DFT results

Measurements on MgNb2O6 (Pbcn) find a formation enthalpy of -2576 kJ/mol (powder, DSC heat of reaction of MgO with Nb2O5). We ran r2SCAN meta-GGA on MgNb2O6 [P4_2/mnm] (remark: doubtful: it includes the strain energy of another functional's geometry) and found that its ΔHf is -2.86 eV/atom.
When LaCuMo2O6 [P4/mmm] is calculated with r2SCAN+D3(BJ), the ΔHf is -2.05 eV/atom.
We ran PBE+D4 on In3Cu5O4 [C2/m] and found that its ΔHf is -0.38 eV/atom.
We ran rev-vdW-DF2 on Pb3ZrHf2O9 [P4mm] and found that its ΔHf is -2.75 eV/atom.